Within DFT (LDA), ordered Mg0.5Zn0.5O (P-3m1) (+1% [0001] uniaxial strain, lateral dimensions fixed) is found to have a theoretical lowest direct band-gap energy E_dir of 2.286 eV. When Mg0.5Zn0.5O (alloy, P63mc) is measured, the band gap is 4.5 eV (film).
Cd8Al (I4/mmm) was studied in r2SCAN+rVV10, where its N(E) within ~0.2 eV of EF equals 0.309 states/eV per atom.
Mg2Al2S2Se3 (P-3m1) (-1.5% uniaxial deformation along [1-100]) was studied in rVV10, where its theoretical lowest direct band-gap energy E_dir equals 1.094 eV.
Within DFT (r2SCAN), Mo2RuNi (Cmmm) is found to have a N(E) within ~0.2 eV of EF of 0.679 states/eV per atom, a mean Fermi velocity ⟨vF⟩ of 4.513 10⁵ m/s, a polarization-averaged intraband plasma energy of 6.317 eV, a ρ0λ averaged over transport directions of 7.613 10⁻¹⁶ Ω m² and an energy per atom referenced to the P4/mmm structure of 55.62 meV atom⁻¹.
SbAuNiSn (P3m1) was studied in WC, where its N(E) within ~0.2 eV of EF equals 0.440 states/eV per atom and its mean Fermi velocity ⟨vF⟩ equals 7.133 10⁵ m/s.
Within BEEF-vdW, rocksalt NbC (+2.25% uniaxial deformation along [111]) is found to have a frequency of the lowest Γ-point optical mode (negative values denote imaginary frequencies) of 498.8 1/cm.
Co2C (Pnnm) ((001)-plane biaxial strain: -1.5%) was studied in WC, where its N(E) within ~0.2 eV of EF equals 0.908 states/eV per atom.
Within TPSS, Ir2PtNi (I-4m2) ((001)-plane biaxial strain: +1.5%) is found to have a N(E) within ~0.2 eV of EF of 1.220 states/eV per atom and a mean Fermi velocity ⟨vF⟩ of 3.270 10⁵ m/s.
Within DFT (r2SCAN), MoNi3Zn2 (P4/mmm) is found to have a cell volume per atom of 12 Å3/atom.
Sr3BN3 (P4/mmm) was studied in PET-MAD-S 1.6 (machine-learned potential), where its frequency of the lowest Γ-point optical mode (negative values denote imaginary frequencies) equals 80.09 1/cm, its direction-averaged lattice contribution to the thermal conductivity at room temperature equals 5.687 W m-1 K-1, its κ_lat ⊥ c at room temperature equals 6.747 W m-1 K-1, its c-axis κ_lat at room temperature equals 3.566 W m-1 K-1 and its average κL at room temperature (isotopically pure) equals 5.714 W m-1 K-1.
Zn5CdTe6 (P31m) was studied in AM05, where its directional harmonic mean hole mass ⟨1/mh*⟩⁻¹ equals 0.230 mₑ and its ZnTe–CdTe mixing energy (P63mc endmembers as reference) equals 1.828 meV atom⁻¹.
Within MACE-MPA-0 (machine-learned potential), CaY2Cu2Au (I4mm) is found to have a bulk modulus B0 of 56 GPa.
OsInO4 (P21/c) was studied in optPBE-vdW (remark: doubtful), where its formation energy from the elements equals -1.3 eV/atom.
Ca2Li3 (P-3m1) was studied in WC (remark: without LO-TO splitting), where its maximum zone-center phonon frequency (no LO-TO splitting) equals 410 1/cm.
Within PET-OMat-S (machine-learned potential), Ti2RuSi2 (Immm) ((001)-plane biaxial strain: +1.6%, cell clamped out of plane) (remark: without LO-TO splitting) is found to have a maximum zone-center phonon frequency (no LO-TO splitting) of 452 1/cm.
Within DD-RSH-CAM, Cs2RbAsF6 (Fm-3m) (+1.6% [110] uniaxial strain, lateral dimensions fixed) is found to have a theoretical Eg of 8.4 eV.
BaCaTe2 (R3m) was studied in AFQMC, where its atomization energy per atom equals 4.037 eV/atom.
wurtzite AlAs (P63mc) was studied in vdW-DF3-opt1 (remark: doubtful: the k-points may have missed a band edge, or a crossing of bands), where its theoretical Eg equals 1.7 eV. Experiment gives AlAs (F-43m) a band gap of 2.16 eV.
CdHg2ZnTe4 (Pm) was studied in r2SCAN+SOC (remark: doubtful: it includes the strain energy of another functional's geometry), where its Cd3ZnTe4–Hg3ZnTe4 mixing energy (Pm endmembers as reference) equals 2.488 meV atom⁻¹.
Within SevenNet-l3i5 (machine-learned potential), HfMo2C3 (P-3m1) is found to have a frequency of the lowest Γ-point optical mode (negative values denote imaginary frequencies) of 84.87 1/cm.
Cs2TeICl5 (I4mm) was studied in DFT-PBEsol, where its mean high-frequency relative permittivity equals 3.735, its zero-frequency electronic refractive index (directional average) equals 1.933 and its ne − no equals 0.112.
Within r2SCAN+rVV10, WTe2 (R3m) is found to have a cell parameter a of 3.543 Å, a lattice parameter c of 21.45 Å, a ρ of 9.382 g cm⁻³, a ⟨dNN⟩ of 2.723 Å and a Te–neighbour distance averaged over the 3 closest atoms of 2.723 Å. Experiment gives WTe2 (Pmn21) a density of 9.43 g/cm³.
Within hybrid DFT (HSE06), Cs3Ag2AuCl6 (C2/m) (remark: doubtful) is found to have a directional harmonic mean hole mass ⟨1/mh*⟩⁻¹ of 3.643 mₑ.
rocksalt CaSe (+0.5% uniaxial deformation along [111]) was studied in hybrid DFT (HSE06), where its theoretical Eg equals 3.0 eV. In experiments on unstrained CaSe (NaCl type, Fm-3m), the band gap is 3.85 eV (single crystal, 2 K, indirect, X conduction band to Gamma valence band).